Simulation summary

formula & space group & system & method & result & observed \\
\hline
2H-AgInO2 & P63/mmc & - & PBEsol & elastic constant C33 316.5 GPa; elastic constant C44 11.53 GPa; Poisson's ratio (Hill average) 0.382 & - \\
anti-CdCl2-type Cs2O & R-3m & at 1.5 GPa & PBEsol & elastic Debye temperature 131.7 K & - \\
B$_{2}$NP & P-4m2 & (001) in-plane biaxial strain of -1.5%, no out-of-plane cell relaxation & PET-MAD-S 1.6+D3(BJ) (machine-learned potential) & energy relative to the unstrained cell 6.714 meV/atom; mean in-plane stress, positive in tension -8.591 GPa & - \\
SrH$_{2}$ (strontium dihydride) & Fm-3m & - & PET-OMAD-S (machine-learned potential) & bulk modulus 36 GPa & SrH2 (P63/mmc): bulk modulus = 42.4 GPa (extrapolated to zero pressure from above about 7 GPa, at room temperature, by x-ray diffraction under compression, on a powder) \\